Simulation summary

Li3Cd2Zn2NbS8 (P-4) by HSE => calculated Eg^dir 2.24 eV
LiInSe2 (#141) by HSE => calculated Eg^dir 1.77 eV, calculated band gap including spin-orbit coupling 1.11 eV [measured: LiInSe2 (Pna21): band gap 2.83 eV (300 K, UV-vis-NIR transmission); LiInSe2 (orthorhombic, Pna21): band gap 2.86 eV (direct)]
Hf3Ni2Si3 (#63), N_{i} by r²SCAN => change in total magnetic moment of the cell on adding one N atom 0.00 μ_B
La6Zn2O6Te2Se3 (107) (#119) by r²SCAN (remark: may be polar) => γ_surf 0.79 J m-2
wurtzite-stannite Cu2CdGeS4, H_{i} by the study of a defect in HSE06 (with r2SCAN's lattice and size correction) => depth of the defect donor level from the conduction band edge (HSE06 hybrid functional) 0.51 eV, HSE06 defect acceptor level above the VBM 1.29 eV, deepest defect transition level measured from the nearer of the VBM and CBM (HSE06) 0.51 eV, H⁺ interstitial formation energy at the valence band edge with respect to gas-phase H2 (HSE06 hybrid functional) 0.90 eV
CsAgTe (Pmma) by r²SCAN => net spin moment 0.00 μB/atom
RaY2Se4 (#62) by the study of doping limits (r2SCAN, against HSE06's band edges) => p-type dopability limit above the valence band edge -0.45 eV, E_CBM − E_pin for n-type doping -0.88 eV, higher of the two doping limits, each measured into the gap from its band edge -0.45 eV
NaPb2BiS4 (#10) by r2SCAN+rVV10 => net spin moment 0.00 μB/atom